Calculated properties

* Ba2N2H in C2/c, No. 15, ε_biax = +1% in the (001) plane: DFT (PBEsol) lowest zone-center optical phonon frequency (negative if imaginary) 61.01 cm-1
* SrLuAgSe3 in Cmcm, No. 63: HLE16 calculated minimum direct band gap 2.590 eV
* CdMg3O4 in R3m: r2SCAN meta-GGA calculated minimum direct band gap 1.639 eV
* WZ InP, -0.8% [11-20] uniaxial strain: DFT (PBEsol) (remark: without LO-TO splitting) highest optical phonon frequency at Γ 328 cm-1; vs expt.: unstrained InP (zinc blende, F-43m): highest zone-centre phonon 302 cm⁻¹ (confocal micro-Raman)
* MgAl2O4 spinel in Fd-3m: PET-MAD-S 1.6+D3(BJ) (machine-learned potential) isotropic average of the lattice thermal conductivity tensor at 300 K 36.34 W m⁻¹ K⁻¹, average κL at 300 K (isotopically pure) 36.91 W m⁻¹ K⁻¹; vs expt.: thermal conductivity 15.1 W/(m K) (spinel, ceramic)
* Ta2Nb2CN3 in Pmm2: vdW-DF-cx E_f -1.3 eV atom⁻¹
* AgGaTe2 in I-42d: BLYP+D4 volume 30 Å³/atom; vs expt.: volume 29.51 Å³/atom (diffraction)
* RuNi in P4/nmm: r2SCAN meta-GGA volume 12 Å³/atom